Computed values

Gd2WO6 [P212121, No. 19]; r²SCAN; volumetric mass density 8.15 g/cm³; formation energy ΔEcp relative to the most competing phases 8 meV/atom; cohesive energy 6.91 eV atom⁻¹
SnSe3 [P21/m, No. 11]; optB86b-vdW; volumetric mass density 5.36 g/cm³; formation energy ΔEcp relative to the most competing phases 85 meV/atom; density of states at the Fermi energy 0.09 per eV per atom
Y3InN2 [P63/mmc]; Boltzmann equation in the hybrid HSE06 (remark: without scattering by electrons; metallic, and in good metals electrons carry most of the heat; the lattice part leaves out scattering by electrons, so may be too high); carrier thermal conductivity LσT at room temperature calculated with PBEsol 27.00 W/(m K); lattice thermal conductivity anisotropy ratio κ_max/κ_min at room temperature (BTE, HSE06) 1.96; κL along the lowest-κ direction at room temperature (HSE06, BTE) 3.89 W/(m K); HSE06 lattice thermal conductivity κ_lat at room temperature, averaged over x, y and z 6.39 W/(m K)
La3Bi2Te [Immm, No. 71]; r²SCAN; average volume per atom 36.0 Å³/atom
3R-CuCrO2; r²SCAN+U; K0 170 GPa; vs lab value: bulk modulus = 156 GPa (delafossite, powder, 298 K, 3rd-order Birch-Murnaghan fit, high-pressure XRD)
SrPtSn3 (100) [I4mm, No. 107]; r²SCAN; WF 3.90 eV
In2Zr5N3 (01-18) [R-3m, No. 166]; r²SCAN; surface energy per unit area 1.64 J m-2
Sr2TeI2 [R-3m, No. 166]; HSE06+D3; calculated bandgap energy 3.49 eV
CsIn5S8 [C2/m, No. 12]; r²SCAN+rVV10; average volume per atom 23.9 Å³/atom
In4Se (310) [I4/m, No. 87]; r²SCAN+rVV10; WF 4.02 eV
Cs3AgSe2 [R-3c, No. 167]; r²SCAN+rVV10; volumetric mass density 4.21 g/cm³; formation energy ΔEcp relative to the most competing phases -11 meV/atom; cohesive energy 2.88 eV atom⁻¹
Y6Ga2Al [Pnma, No. 62], wavelength: 555, thickness: 200; r²SCAN, from the optical spectrum; intraband plasma frequency 1.57 eV
Nb3SBr6Cl [Cm, No. 8]; r²SCAN+rVV10; average volume per atom 24.8 Å³/atom
ZrMoN [P4/nmm], wavelength: 555, thickness: 200; GGA-PBEsol; CIE 1976 colour parameter b* -9; chroma C* 9; planar-surface αs 46 %; light transmittance τv of a layer of thickness 200 nm under daylight illumination 0.00 %; spectral bandwidth of optical hyperbolicity 0.00 eV; difference in reflectivity between polarization directions at a wavelength of 555 nm 3 points
ordered Cd0.25Zn0.75S [P-43m, No. 215]; r²SCAN's bands fitted to HSE06's (with spin-orbit coupling); electronic band gap used (HSE06 hybrid functional, spin-orbit effects included) 2.97 eV
Ni4B2S6O25 [P-3, No. 147]; r²SCAN+U; K0 69 GPa
CsV2I6 [P-31m]; r²SCAN; ΔHf -0.99 eV atom⁻¹
MgTe [F-43m, No. 216]; G0W0 with spin-orbit coupling; calculated bandgap energy 3.93 eV; vs lab value: band gap = 3.5 eV (quoted in the Experimental column of Table 1)
ZnAl2O4 spinel [Fd-3m]; r²SCAN; volumetric mass density 4.62 g/cm³; formation energy ΔEcp relative to the most competing phases -66 meV/atom; cohesive energy 5.76 eV atom⁻¹; vs lab value: density = 4.55 g/cm³ (gahnite)
defect chalcopyrite HgGa2S4; DD-RSH-CAM with spin-orbit coupling; calculated Eg^dir − Eg (DD-RSH-CAM) 0.00 eV
Sr3PtZn3 [Imm2, No. 44]; r²SCAN; spectral bandwidth of optical hyperbolicity 0.00 eV; chroma C* 8; CIE L* 82.8; a* -4; CIE 1976 colour parameter b* 7; lowest of the three principal plasma energies 3.52 eV
CsTl4Sb2 [Cmmm, No. 65]; r²SCAN+rVV10; plasma energy along the a direction 3.00 eV; plasma frequency for light polarized along b 2.50 eV; c-axis plasma energy ħω_p 3.14 eV; ωp (maximum over directions) 3.14 eV
VMnP [Pnma, No. 62]; Meep, on r²SCAN; WGP extinction ratio at 193 nm 24.6 dB; wire-grid transmittance T at λ = 193 nm 30 %
Nb6MoRu (112) [I4/mmm, No. 139]; r²SCAN+rVV10; WF 3.86 eV